Computed values

Calculations on the (100) face of HfTaSi (P4/nmm) (t_film = 5.7 Å) with LDA yield a computed band gap Eg of 0.00 eV. With PBEsol, we obtain for the neutral point defect Cu_i in In4Al4As3Sb5 (Cm) (32-atom supercell, referenced to the pure elements) a defect formation energy of 1.39 eV. Calculations on the point defect Nb_Hf in HfRu2FeC (P2/m) (1 of 6 replaced) with MVS yield an average DOS within approximately ±0.4 eV of the Fermi level of 0.485 states/eV per atom. With PBEsol, we obtain for a neutral Fe-on-Th antisite in ThFe2Si2 (I4/mmm) (25-atom cell) an average outward displacement of the defect's nearest neighbors of -0.019 Å and a greatest distance moved by any host atom of 0.053 Å. With PBEsol, we obtain for the (110) face of YTaO4 (I4_1md) (t_film = 12.2 Å) a surface energy per unit area of 0.92 J/m^2. With PBEsol, we obtain for a (010) film of AuSn4 (about 12 Å thick, with Sb for the outermost Sn) (remark: doubtful) an average DOS within approximately ±0.2 eV of the Fermi level of 0.673 states/eV per atom. Calculations on K2NaNbSe4 (I-42m) with PBEsol yield an enthalpy of formation of -1.01 eV/atom. Calculations on MgZn3O4 (Cmcm) with HSE06 yield a computed Eg (direct) of 3.204 eV. In the lab, MgZn3O4 (alloy, P63mc) shows a band gap of 3.83 eV (film, optical absorption).